[r2SCAN meta-GGA] hexagonal ZnTe (space group P63mc), (10-10)-plane biaxial strain: +2.4%: calculated band gap = 1.50 eV; vs measured: ZnTe (P63mc): band gap = 2.3 eV (nanostructure, micro-photoluminescence of single nanowires at room temperature)
[r2SCAN+SOC] TiCuGe (space group I4/mmm): formation energy = -0.49 eV/atom
[HSE06 hybrid DFT] Zn2HgMg3S2Se4 (space group P1): volume = 24.5 Å³/atom
[HSE06 hybrid DFT] CuScS2 (space group R3m): calculated band gap = 1.63 eV; vs measured: CuScS2 (P3m1): band gap = 1.8 eV (optical absorption)
[SevenNet-l3i5 (machine-learned potential)] ZnHgTe2 (space group P3m1): lowest optical phonon at the zone centre (negative if imaginary) = 19.10 cm⁻¹
[vdW-DF2] Sb2OSe2 (space group Cmc21): hole mass (harmonic mean over directions) = 0.702 m_e
[SOGGA] BaRh3Ge2 (space group P6/mmm): formation energy = -0.70 eV/atom
[DFT (PBEsol)] ZrCo2Sc (space group Fm-3m): volume = 15.1 Å³/atom